cubic NiO, (001) face, 12.6 Å thick film
functional: GGA-PBE
remark: not the ground state; doubtful: the run may have ended in a false, metastable or unconverged electronic or spin state
DOS near E_F (about ±0.2 eV): 0.737 states/eV per atom
spin polarisation in the vicinity of the Fermi level: -29.73 %
largest single-site spin moment (m_max): 1.421 μB

Hf₃Ge₂ (No. 127), (100) face, 14.2 Å thick film
functional: GGA-PBE
DOS near E_F (about ±0.2 eV): 0.804 states/eV per atom

Nb
functional: DFT-LDA
DOS near E_F (about ±0.2 eV): 1.535 states/eV per atom
average v_F: 5.549 10⁵ m/s

Zr2Ni (I4/mcm)
functional: r2SCAN meta-GGA
DOS near E_F (about ±0.2 eV): 0.911 states/eV per atom

CaGa₂ (No. 194), (10-10) face, 7.8 Å thick film
functional: DFT-LDA
DOS near E_F (about ±0.2 eV): 0.709 states/eV per atom

ZrTiNbN3 (Imm2)
functional: GGA-PBE
DOS near E_F (about ±0.2 eV): 0.403 states/eV per atom

BaNiS₂ (No. 129), (100) face, 6.5 Å thick film
functional: r2SCAN meta-GGA
DOS near E_F (about ±0.2 eV): 0.715 states/eV per atom

PtNiCuAl₃ (No. 99)
functional: DFT-LDA
DOS near E_F (about ±0.2 eV): 0.297 states/eV per atom

Cu, (001) face, 8.9 Å thick film
functional: GGA-PBEsol
DOS near E_F (about ±0.2 eV): 0.325 states/eV per atom

L10 NiFe
functional: GGA-PBEsol
DOS near E_F (about ±0.2 eV): 0.636 states/eV per atom
average v_F: 4.565 10⁵ m/s
spin polarisation in the vicinity of the Fermi level: -31.70 %
largest single-site spin moment (m_max): 2.533 μB
observed: Fe0.5Ni0.5 (alloy, Fm-3m): ordered moment 2.6 μB (for Fe, neutron diffraction and magnetometry)

Sn2Si3CGe4 (Imm2), (010) surface, 4.0 Å film
functional: GGA-PBE
remark: doubtful
DOS near E_F (about ±0.2 eV): 0.343 states/eV per atom

beta-Co
functional: PW91
DOS near E_F (about ±0.2 eV): 1.130 states/eV per atom
average v_F: 3.786 10⁵ m/s
spin polarisation in the vicinity of the Fermi level: -73.47 %
largest single-site spin moment (m_max): 1.664 μB
observed: Co (cubic close-packed (fcc), nanocrystalline, Fm-3m): ordered moment 1.8 μB (film, 21.6 nm, for Co, 300 K, SQUID magnetometry)